Formula & Space group & experiment & Theory & Volume at 300 K with vibrations by HSE06 [Å³ per atom] & Share of the positive part of the expansion at 300 K that modes with a negative Grüneisen parameter cancel, by HSE06 [%] \\
\hline
Y$_{2}$Sc$_{4}$Si$_{6}$O$_{21}$ & C2, No. 5 & - & first-order quasi-harmonic phonons in HSE06 (with r2SCAN's k-mesh correction) & 12.03 & 18 \\
PdTl & P63/mmc & - & first-order quasi-harmonic phonons in HSE06 (with r2SCAN's k-mesh correction) & 22.04 & 4 \\
AlGe2P & Pmm2 & - & first-order quasi-harmonic phonons in HSE06 (with r2SCAN's k-mesh correction) & 21.86 & 23 \\
YAgO2 & R-3m & - & first-order quasi-harmonic phonons in HSE06 (with r2SCAN's k-mesh correction) & 16.63 & 23 \\
Tm2BeB3C2 & Pmc21 & - & first-order quasi-harmonic phonons in HSE06 (with r2SCAN's k-mesh correction) & 10.71 & 0.00 \\
Zn3WN4 & Pmn21 & - & first-order quasi-harmonic phonons in HSE06 (with r2SCAN's k-mesh correction) & 12.40 & 3 \\
ZnCo$_{2}$O$_{4}$ & Fd-3m, No. 227 & - & first-order quasi-harmonic phonons in HSE06 (with r2SCAN's k-mesh correction) & 9.41 & 0.00 \\
BaY$_{4}$Si$_{5}$O$_{17}$ & P2$_{1}$/m, No. 11 & - & first-order quasi-harmonic phonons in HSE06 (with r2SCAN's k-mesh correction) & 13.49 & 22 \\
SrY4Ge3Si2O17 & P21/m & - & first-order quasi-harmonic phonons in HSE06 (with r2SCAN's k-mesh correction) & 13.91 & 22 \\
Na$_{7}$BiMg$_{2}$HgTeO$_{12}$ & P2, No. 3 & - & first-order quasi-harmonic phonons in HSE06 (with r2SCAN's k-mesh correction) & 12.32 & 0.00 \\
Sc$_{2}$InS$_{4}$ & C2/m, No. 12 & - & first-order quasi-harmonic phonons in HSE06 (with r2SCAN's k-mesh correction) & 23.87 & 15 \\
Mg$_{4}$P$_{6}$N$_{12}$Te & R3m, No. 160 & - & first-order quasi-harmonic phonons in HSE06 (with r2SCAN's k-mesh correction) & 13.23 & 13 \\
GeSi$_{2}$N$_{4}$ & P2$_{1}$/m, No. 11 & - & first-order quasi-harmonic phonons in HSE06 (with r2SCAN's k-mesh correction) & 11.06 & 24 \\
beta-Y$_{2}$Si$_{2}$O$_{7}$ & C2/m, No. 12 & volume = 12.92 Å³/atom (280 K, diffraction) & first-order quasi-harmonic phonons in HSE06 (with r2SCAN's k-mesh correction) & 13.09 & 36 \\
C40 TaSi$_{2}$ & P6$_{2}$22, No. 180 & volume = 14.47 Å³/atom (diffraction) & first-order quasi-harmonic phonons in HSE06 (with r2SCAN's k-mesh correction) & 14.51 & 0.00 \\